Computed values

DFT-LDA gives Ga3PAs2 (space group I-4m2) an elastic stiffness constant C33 of 124.6 GPa, an elastic stiffness constant C44 of 61.57 GPa, a ν_VRH of 0.246, a Vickers hardness predicted by an empirical model of 7.352 GPa, a vL (polycrystal) of 5.333 km s⁻¹ and a transverse elastic wave velocity in the polycrystal of 3.095 km s⁻¹.

DFT-LDA predicts that In₂SeS (space group P6̄m2) has an elastic stiffness constant C33 of 39.37 GPa, an elastic stiffness constant C44 of 9.35 GPa and a ν_VRH of 0.282.

r2SCAN+D3(BJ) predicts that ScCu₂InO₄ (space group P3̄m1) has an elastic stiffness constant C33 of 383.4 GPa, an elastic stiffness constant C44 of 18.59 GPa, a ν_VRH of 0.366, a vL (polycrystal) of 6.086 km s⁻¹, a transverse elastic wave velocity in the polycrystal of 2.800 km s⁻¹ and a Debye temperature from elastic constants of 399.0 K.

DFT (PBE) gives MgSnS₂ (space group P4/mmm) an elastic stiffness constant C33 of 131.1 GPa, an elastic stiffness constant C44 of 25.45 GPa, a ν_VRH of 0.260, a vL (polycrystal) of 5.172 km s⁻¹, a transverse elastic wave velocity in the polycrystal of 2.947 km s⁻¹ and a Debye temperature from elastic constants of 349.2 K.

PBE+D3(BJ) gives alpha-stannous oxide (optimized starting from the Cmca phase) an elastic stiffness constant C33 of 39.88 GPa, an elastic stiffness constant C44 of 28.96 GPa and a relative energy E_rel (reference: P4/nmm structure) of 0.00 meV per atom.

r2SCAN meta-GGA gives CaCu₅ (space group P6/mmm) an elastic stiffness constant C33 of 197.5 GPa, an elastic stiffness constant C44 of 50.60 GPa, a ν_VRH of 0.311, a vL (polycrystal) of 4.939 km s⁻¹, a transverse elastic wave velocity in the polycrystal of 2.588 km s⁻¹ and a Debye temperature from elastic constants of 351.5 K.

DFT (PBE) gives wurtzite cadmium selenide (space group P6₃mc) an elastic stiffness constant C33 of 73.33 GPa, an elastic stiffness constant C44 of 12.72 GPa, a ν_VRH of 0.354, a vL (polycrystal) of 3.482 km s⁻¹, a transverse elastic wave velocity in the polycrystal of 1.657 km s⁻¹ and a Debye temperature from elastic constants of 178.9 K. Experiment gives CdSe (P63mc) a C33 of 83.6 GPa (hexagonal), a C44 of 13.4 GPa, a Poisson's ratio of 0.37, a longitudinal speed of sound of 3.86 km/s (single crystal, 300 K, piezoelectrically active mode), a transverse speed of sound of 1.59 km/s and a Debye temperature of 181 K.

DFT (PBE) predicts that germanium monosulfide (GeS) (space group R3m) has an elastic stiffness constant C33 of 36.68 GPa, an elastic stiffness constant C44 of 36.05 GPa, a ν_VRH of 0.214, a vL (polycrystal) of 4.294 km s⁻¹, a transverse elastic wave velocity in the polycrystal of 2.590 km s⁻¹ and a Debye temperature from elastic constants of 308.8 K.

DFT (PBEsol) gives Ba2HfZrO6 (space group P4/mmm) an elastic stiffness constant C33 of 338.1 GPa, an elastic stiffness constant C44 of 89.80 GPa, a ν_VRH of 0.245, a vL (polycrystal) of 6.452 km s⁻¹, a transverse elastic wave velocity in the polycrystal of 3.748 km s⁻¹ and a Debye temperature from elastic constants of 508.4 K.

rVV10 predicts that BaSnO₂ (space group P4mm) has an elastic stiffness constant C33 of 43.88 GPa, an elastic stiffness constant C44 of 28.56 GPa and a ν_VRH of 0.342.

DFT (PBE) gives BiRuO₃ (space group R3c) an elastic stiffness constant C33 of 156.6 GPa, an elastic stiffness constant C44 of 76.89 GPa, a ν_VRH of 0.338, a vL (polycrystal) of 4.848 km s⁻¹, a transverse elastic wave velocity in the polycrystal of 2.400 km s⁻¹ and a Debye temperature from elastic constants of 345.6 K.

DFT (PBE) predicts that alpha-quartz germania has an elastic stiffness constant C33 of 95.05 GPa, an elastic stiffness constant C44 of 33.23 GPa, a ν_VRH of 0.222, a vL (polycrystal) of 4.233 km s⁻¹, a transverse elastic wave velocity in the polycrystal of 2.530 km s⁻¹ and a Debye temperature from elastic constants of 342.6 K. In experiments on it, the C33 is 118.8 GPa (single crystal, Brillouin scattering), the C44 is 38.6 GPa (single crystal, Brillouin scattering), the longitudinal speed of sound is 4.1 km/s (α-quartz, polycrystal) and the transverse speed of sound is 2.55 km/s (α-quartz, polycrystal). In experiments on GeO2 (amorphous), the Poisson's ratio is 0.21. In experiments on GeO2 (tetragonal, P42/mnm), the Debye temperature is 870 K.

PBE+D3(BJ) gives TaMoSe₄ (space group P6̄m2) an elastic stiffness constant C33 of 66.01 GPa, an elastic stiffness constant C44 of 15.52 GPa, a direction-averaged Drude plasma frequency of 2.007 eV, an in-plane Drude plasma frequency of 2.400 eV, an unscreened plasma frequency along c of 0.753 eV and an orientationally averaged ρλ figure of merit of 31.77 10⁻¹⁶ Ω m².

WC predicts that BCT-zinc(II) oxide has an elastic stiffness constant C33 of 237.6 GPa, an elastic stiffness constant C44 of 37.75 GPa, a ν_VRH of 0.379, a vL (polycrystal) of 5.795 km s⁻¹, a transverse elastic wave velocity in the polycrystal of 2.560 km s⁻¹ and a Debye temperature from elastic constants of 371.2 K. Experiment gives ZnO (P63mc) a longitudinal speed of sound of 6.4 km/s (300 K) and a transverse speed of sound of 2868 m/s (ceramic, conventionally sintered, extrapolated to zero porosity, ultrasonic velocity). Experiment gives ZnO (wurtzite, P63mc) a Poisson's ratio of 0.35 (single crystal, average computed from measured stiffnesses) and a Debye temperature of 416 K (extrapolated to 0 K).

DFT (PBEsol) gives PbWS₄ (space group I4₁/a) an elastic stiffness constant C33 of 45.22 GPa, an elastic stiffness constant C44 of 9.50 GPa, a ν_VRH of 0.371, a vL (polycrystal) of 3.102 km s⁻¹, a transverse elastic wave velocity in the polycrystal of 1.405 km s⁻¹ and a Debye temperature from elastic constants of 162.3 K.

DFT (PBEsol) predicts that Al3As2Sb (space group I-4m2) has an elastic stiffness constant C33 of 95.49 GPa, an elastic stiffness constant C44 of 44.56 GPa, a ν_VRH of 0.272, a Vickers hardness predicted by an empirical model of 5.284 GPa, a vL (polycrystal) of 5.343 km s⁻¹ and a transverse elastic wave velocity in the polycrystal of 2.988 km s⁻¹.